DFT results

## Al5C3N (P63/mmc, #194), -2% uniaxial strain along [0001]
MS2 results
calculated band-gap energy: 1.68 eV
experimental value: unstrained Al5C3N (alloy, P63/mmc): band gap = 2.2 eV

## cubic Ba2BiSbO6, +2.4% biaxial strain in the (001) plane, other dimensions held
DFT-r2SCAN results
calculated band-gap energy: 2.02 eV